DFT results

At the vdW-DF-cx level, 1T-SnSe2 (P-3m1) shows a ΔEf of -0.34 eV/atom. Experiment gives SnSe2 (P-3m1) a formation enthalpy of -124.7 kJ/mol (298 K).
According to HSE, BiCuLi2 (No. 216) has a theoretical minimum direct band gap of 0.17 eV.
According to r²SCAN, Mg3Zr9C2N10 (P31m) has a volumetric mass density of 6.00 g/cm³, an energy above the lowest-energy combination of other phases of 210 meV atom⁻¹, a cohesive energy of the solid of 6.43 eV/atom and a N(EF) of 0.31 per eV per atom.
At the r²SCAN level, TiAlLaSrO6(210) surface (No. 216) shows a γ_surf of 1.71 J/m².
At the r²SCAN level, Re4W3Al4NaO27(100) surface (No. 4) shows a work function Φ of 6.07 eV.
At the r²SCAN level, LiTi3S4 (P-3m1) shows a square root of the Fermi-surface average of v_F² of 1.99 10⁵ m/s, a plasma energy along the a direction of 2.26 eV, a plasma frequency ωp along b of 2.26 eV and a plasma frequency for light polarized along c of 1.22 eV.
At the HSE06 with spin-orbit coupling where it matters, at 300 K level, Ca2NaSbO (No. 123) shows a HSE06 hole DOS mass of 0.34 mₑ and a conduction-band DOS effective mass from HSE06 of 0.26 mₑ.
According to a learned potential, harmonic, on a structure that the potential relaxed and DFT didn't, WB2 (P63/mmc) has a wavenumber of the lowest-lying q = 0 optical phonon computed with an ML potential (negative for an unstable mode) of 154 1/cm, a highest zone-centre mode wavenumber from an ML force field neglecting LO/TO splitting of 784 1/cm, a lowest cell-doubling zone-boundary phonon frequency (MLIP, imaginary modes shown as negative) of 101 1/cm, an imaginary soft-mode frequency from an ML potential (most negative value, 0 if none) of 0 1/cm, a MLIP maximum phonon frequency of 784 1/cm and an average vibrational frequency calculated with a machine-learned force field of 491 1/cm.
According to r²SCAN, at 300 K with vibrations, thortveitite (Sc2Si2O7) (No. 12) has a phonon-corrected volume V at 300 K from the r2SCAN meta-GGA of 11.59 Å³/atom. When it is measured, the volume is 11.47 Å³/atom (diffraction).
According to r²SCAN, Sc3Zr3TaN8 (C2/m) has a bulk modulus of 219 GPa.
According to r²SCAN, Bi2O9Se2(111) surface (No. 2) has a γ_surf of 0.18 J/m².
According to Meep, on r²SCAN+U with the gap of HSE06, PdCuO2 (No. 53) has a wire grid polarizer contrast ratio at 365 nm of 14.3 dB and a wire grid polarizer transmission (365 nm) of 76 %.
According to r²SCAN, the (211) surface of CuGe2 (Fm-3m) has a work function Φ of 4.54 eV.
According to r²SCAN+rVV10, MoWO2S2(001) surface (No. 26) (remark: may be polar) has a γ_surf of 0.30 J/m².
At the r²SCAN with the gap of HSE06, with independent particles level, Ag3Ge5P6 (I-43m) shows an optical constant k of the film at 365 nm of 2.35 and an index of refraction of the film at 365 nm of 4.27.
According to r²SCAN, Ni3Co2Ti4ScLi3Ge5 (No. 5) has a total magnetic moment per atom of 0.00 μB/atom.